V5Ge3 (#140)
functional: rVV10
volume: 14 Å³ per atom
expt.: V5Ge3 (P63/mcm): volume = 14.23 Å³/atom (diffraction)

perovskite potassium nickel trifluoride (#221)
functional: r²SCAN
volume: 13 Å³ per atom

α-GeTe (R3m)
functional: GGA-PBEsol
volume: 26 Å³ per atom
expt.: GeTe (Fm-3m): volume = 27.16 Å³/atom (diffraction)

cubic double perovskite barium zinc tungstate
functional: r2SCAN0
volume: 13 Å³ per atom
expt.: volume = 13.37 Å³/atom (diffraction)

GdPt (#62)
functional: vdW-DF2
volume: 25 Å³ per atom
expt.: volume = 22.25 Å³/atom (diffraction)

thio-LISICON Li4GeS4
functional: revPBE+D3
volume: 17 Å³ per atom
expt.: volume = 18.59 Å³/atom (diffraction)

cubic Laves phase ytterbium dialuminide
functional: r2SCAN-L
volume: 20 Å³ per atom

Sr2SnSe5 (#18)
functional: optB86b-vdW
volume: 27 Å³ per atom
expt.: volume = 26.77 Å³/atom (293 K, diffraction)

Mn5Si3-type Zr5Si3 (#193)
functional: vdW-DF2
volume: 20 Å³ per atom
expt.: volume = 18.71 Å³/atom (diffraction)

Cd4As2I3 (#205)
functional: SCAN
volume: 31 Å³ per atom
expt.: volume = 30.46 Å³/atom (diffraction)

mercury indium sulfide (#227)
functional: MS2
volume: 23 Å³ per atom
expt.: volume = 22.57 Å³/atom (diffraction)

orthorhombic potassium cyanide (#59)
functional: MS2
volume: 23 Å³ per atom

Na2SrGeS4 (#161)
functional: r²SCAN
volume: 23 Å³ per atom
expt.: volume = 23.15 Å³/atom (296 K, diffraction)

barium magnesium tantalate (#164)
functional: GGA-PBEsol
volume: 14 Å³ per atom
expt.: volume = 13.65 Å³/atom (diffraction)

Cd2Re2O7 (#227)
functional: HSE06+D3
volume: 12 Å³ per atom
expt.: volume = 12.13 Å³/atom (diffraction)

matlockite-type lead fluorobromide
functional: r2SCAN0
volume: 22 Å³ per atom
expt.: volume = 22.10 Å³/atom (diffraction)